In the lab, S3 Sb4 Se3 (alloy, Pnma) shows a band gap of 1.33 eV (nanostructure, optical absorption). According to HSE06@PBE, Va_{Se}^× (site 5 of 6) in S3 Sb4 Se3 (Pm) (40-atom host supercell) has a calculated widest gap in the density of states around E_F of 0.714 eV and a calculated gap between the highest occupied and lowest unoccupied levels of 0.714 eV.
At the mBJ level, F substituting for O (site 3 of 4) in CsHSO4 (P21/c) (1 in 16) (remark: doubtful) shows a calculated widest gap in the density of states around E_F of 5.069 eV.
According to HSE06@PBE, Ge1 O4 Si1 (I-4) has a calculated widest gap in the density of states around E_F of 6.521 eV and a calculated gap between the highest occupied and lowest unoccupied levels of 6.521 eV.
According to PBEsol, Al5 Ga1 N4 P2 (P31m) has a calculated widest gap in the density of states around E_F of 0.925 eV and a calculated gap between the highest occupied and lowest unoccupied levels of 0.925 eV.
As measured, undoped Si (4H, P63/mmc) has an optical gap of 1.2 eV (single crystal). According to GFN1-xTB (tight binding), P_{Si} in 2H-Si (site fraction 1/36) has a calculated widest gap in the density of states around E_F of 0.277 eV and a calculated gap between the highest occupied and lowest unoccupied levels of 0.000 eV.
In experiments on Tl2As2SnS6 (P-3), the band gap is 1.68 eV (powder, diffuse reflectance). At the HSE06 level, erniggliite (Tl2As2SnS6) shows a calculated widest gap in the density of states around E_F of 1.855 eV and a calculated gap between the highest occupied and lowest unoccupied levels of 1.855 eV.
Experimentally, undoped N4 Zr3 (phase not stated) has a band gap of 2.2 eV (approximate value). At the PBEsol level, Si_{N} in N4 Zr3 (I4_1/amd) (site fraction 1/16) shows a calculated widest gap in the density of states around E_F of 0.289 eV and a calculated gap between the highest occupied and lowest unoccupied levels of 0.000 eV.
At the r2SCAN level, Mg_{Bi} in tetragonal scheelite BiVO4 (site fraction 1/4) shows a calculated widest gap in the density of states around E_F of 2.172 eV and a calculated gap between the highest occupied and lowest unoccupied levels of 0.000 eV.
According to HSE06@PBE, Se substituting for I in Ba2OI2 (Ibam) (25% Se) has a calculated widest gap in the density of states around E_F of 2.517 eV, a calculated gap between the highest occupied and lowest unoccupied levels of 1.072 eV, a net spin magnetic moment per cell of 1 μB and a maximum local spin moment of 0.303 μB.
At the HSE06 level, C1 Cd1 Se1 Zr1 (P3m1) shows a calculated widest gap in the density of states around E_F of 1.581 eV and a calculated gap between the highest occupied and lowest unoccupied levels of 1.581 eV.
At the PBEsol level, Bi substituting for Te (site 2 of 4) in MgCd4STe4 (Cm) (1 in 20) shows a calculated widest gap in the density of states around E_F of 0.487 eV and a calculated gap between the highest occupied and lowest unoccupied levels of 0.000 eV.
Experiment gives undoped GaN (P63mc) a band gap of 3.36 eV (bulk). According to PBE, a neutral Ga vacancy in wurtzite GaN (P63mc) (36-atom cell) has a calculated widest gap in the density of states around E_F of 1.454 eV and a calculated gap between the highest occupied and lowest unoccupied levels of 0.138 eV.